YTlSe2 in P63/mmc, +2% biaxial strain in the (0001) plane | PBEsol (remark: without LO-TO splitting) | highest zone-center phonon frequency 215 cm-1
CaGa<sub>3</sub>La<sub>2</sub> in P4/mmm, no. 123, +2.4% uniaxial strain along [001] | HSE06 | density of states within about 0.2 eV of the Fermi level 0.585 states/eV per atom
brownmillerite In<sub>2</sub>O<sub>5</sub>Sr<sub>2</sub>, +0.8% uniaxial strain along [100] | r2SCAN (remark: without LO-TO splitting) | highest zone-center phonon frequency 694 cm-1
HfRuRhGa in F-43m | HSEsol | theoretical band gap 0.00 eV
N<sub>2</sub>W in Fd-3m, no. 227, +3.6% biaxial strain in the (001) plane | r2SCAN (remark: without LO-TO splitting) | highest zone-center phonon frequency 1212 cm-1
BeCd4Se5 in I-4 | MS2 | mean electron effective mass 0.12 m_e
Hf2Sn in Cmmm, +2% biaxial strain in the (100) plane | r2SCAN | density of states within about 0.2 eV of the Fermi level 0.658 states/eV per atom | energy relative to the unstrained cell 7.166 meV/atom | mean in-plane stress, positive in tension 2.602 GPa
Se<sub>2</sub>Te<sub>4</sub>W<sub>3</sub> in P-6m2, no. 187, -0.8% uniaxial strain along [0001] | HSE06 | theoretical smallest direct gap 0.621 eV
AgCd in P4/nmm, no. 129, on the lattice of AuAg | LDA | density of states within about 0.2 eV of the Fermi level 0.251 states/eV per atom | mean Fermi velocity 12.35 10⁵ m/s
ordered CaS<sub>0.5</sub>Te<sub>0.5</sub> in R-3m, no. 166 | PBEsol | elastic constant C33 82.70 GPa | elastic constant C44 39.83 GPa | Poisson's ratio (Hill average) 0.232 | longitudinal speed of sound in a polycrystal 4.960 km/s | transverse speed of sound in a polycrystal 2.930 km/s | elastic Debye temperature 323.9 K
Ir<sub>2</sub>Ru in P-3m1, no. 164 | vdW-DF3-opt1 | theoretical band gap 0.00 eV
Si<sub>6</sub>TaTiV in Fmm2, no. 42 | r2SCAN | electron-phonon coupling constant λ 0.425 | electrons' mean free path at 300 K 6.705 nm
TbTlSe2 in R-3m | HSE06 (remark: doubtful) | theoretical band gap 1.75 eV
Al<sub>4</sub>AsInP<sub>4</sub> in R3m, no. 160 | TASK | hole mass (harmonic mean over directions) 0.395 m_e
L12 TiCo3 in Pm-3m | HSE06 (remark: doubtful) | net magnetic moment 0.72 μB/atom
gamma′-AlNi<sub>3</sub> | r²SCAN+rVV10 | density of states within about 0.2 eV of the Fermi level 0.582 states/eV per atom | mean Fermi velocity 3.103 10⁵ m/s | spin polarisation near the Fermi level -63.77 % | largest spin moment on one atom 0.327 μB; vs measured: ordered moment 0.075 μB (cubic Cu3Au type (L1_2), for Ni, magnetisation)